2H-WSSe (+1% biaxial strain parallel to (0001)) was studied in DFT-LDA, where its calculated minimum direct band gap equals 1.504 eV. When WSSe (alloy, P63/mmc) is measured, the optical gap is 1.77 eV (1 layer, micro-photoluminescence peak).